DFT results

Ag1 Co4 Cu1 Na2 O8 in P-1; PBEsol (remark: doubtful: it relaxed to a cell whose proportions differ from the given one's by over 8%); calculated bandgap energy: 0.5 eV
Cd1 S2 Se1 Zn2 in I-4m2, (100)-oriented surface, film thickness 4.0 Å; PBEsol+D3(BJ); calculated bandgap energy: 2.2 eV
Cr1 Te4 Ti1 in C2/m, sheet, layer number N = 1; LDA; calculated bandgap energy: 0.0 eV
Hf1 N7 Nb2 Zr4 in C2/m; PBEsol; calculated bandgap energy: 0.0 eV
Ge2 Ni1 Pt1 Ti2 in R3m; LDA; calculated bandgap energy: 0.8 eV
chalcopyrite silver gallium disulfide in I-42d, (110)-oriented surface, film thickness 8.2 Å; HSE06@PBE; calculated bandgap energy: 2.9 eV [experiment: bulk AgGaS2 (I-42d): band gap = 2.62 eV (298 K)]
Ag2 Li1 Zn1 in Fm-3m; PBEsol; calculated bandgap energy: 0.0 eV
manganese disulphide in P-1, sheet, 2-layer-thick film; PBE (remark: doubtful); calculated bandgap energy: 0.5 eV [experiment: bulk MnS2 (Pa-3): band gap = 2.0 eV (approximate value quoted from Zhou et al.)]
MgZnO2 in P4/mmm, (110) surface, 8.6 Å film; LDA; calculated bandgap energy: 1.2 eV [experiment: Mg0.5Zn0.5O (alloy): band gap = 4.5 eV (film)]
As4TeSe5, sheet; HSE06@PBE; calculated bandgap energy: 1.9 eV
Ge1 Si3 Sn2 in Imm2, (100)-oriented surface, 6.2 Å slab, dangling bonds saturated with H; PBEsol; calculated bandgap energy: 1.0 eV
wurtzite zinc telluride in P63mc; PBE0@PBE; calculated bandgap energy: 2.7 eV [experiment: ZnTe (P63mc): band gap = 2.3 eV (nanostructure, micro-photoluminescence of single nanowires at room temperature)]